ilmenite-type MgGeO3, external pressure of 8 GPa by PBEsol (remark: without LO-TO splitting) -> top optical phonon 725 cm-1; vs lab value: MgGeO3 (R-3) at ambient pressure: highest zone-centre phonon = 722 cm⁻¹ (powder, Raman and infrared spectroscopy)
cubic Ru2P in No. 225 by PBEsol (remark: without LO-TO splitting) -> top optical phonon 369 cm-1